First-principles data

MgB₂C₂ (space group Cmce)
functional: DFT (r2SCAN)
total magnetic moment per atom: 0.0 Bohr magnetons per atom

Fe5B3 (space group I4/mcm)
functional: PBEsol+DMFT at 600 K with a fixed double counting, paramagnetic
charge gap of the paramagnetic DMFT solution: 0.0 eV
m*/m_DFT from DMFT: 2.48
electronic specific heat coefficient γ per formula unit from dynamical mean-field theory: 104.5 mJ/(mol K²)
largest single-axis instantaneous local moment from dynamical mean-field theory: 2.00 μB
largest long-lived local moment along one axis in paramagnetic DMFT: 1.03 μB

Ta₂MnFe₃ (space group P6₃/mmc), (202̄1) slab
functional: DFT (r2SCAN)
specific surface energy: 2.8 J m⁻²

BiSbTe (space group P3m1)
functional: HSEsol
E_f: -0.1 eV atom⁻¹

ordered AlSn₀.₅Ge₀.₅S₃ (space group Fdd2), (011) slab
functional: r2SCAN+rVV10
specific surface energy: 0.4 J m⁻²

Sc₄GeS₂ (space group I4₁/amd)
functional: DFT (r2SCAN)
volume per atom: 20 A^3/atom

gamma-lithium aluminate
functional: AFQMC on cohesion (with the RPA's size correction)
auxiliary-field QMC cohesive energy E_coh: 5.69 eV atom⁻¹
ratio of the correlation contribution to the total cohesive energy: 28 %

CeRuB₂ (space group Pnma)
functional: DFT (r2SCAN)
volume per atom: 13 A^3/atom

NbRh4Pt4 (space group I4/mmm), (301) surface
functional: DFT (r2SCAN)
electron work function: 5.1 eV

Nb3GaC2 (space group P63/mmc)
functional: DFT (r2SCAN)
total magnetic moment per atom: 0.0 Bohr magnetons per atom

Li₃YBi₂ (space group P3̄m1)
functional: rev-vdW-DF2
volume per atom: 22 A^3/atom

Cu₂MgSiSeS₃ (space group Pmn2₁)
functional: r2SCAN+rVV10
calculated Eg^dir: 1.95 eV

ordered Mg₀.₅Hg₀.₅S (space group Pmn2₁)
functional: r2SCAN+rVV10
modulus of rigidity: 17 GPa
Young's modulus E: 46 GPa

nickeline (nickel arsenide) (space group P6₃/mmc)
functional: DFT (r2SCAN)
volume per atom: 14 A^3/atom
experiment: volume = 14.07 Å³/atom (diffraction)

Pr₂Mn₃CoGe₄ (space group P4̄m2)
functional: DFT (r2SCAN)
volume per atom: 19 A^3/atom

V₅Co (space group Cmmm), (031) slab
functional: DFT (r2SCAN)
electron work function: 3.8 eV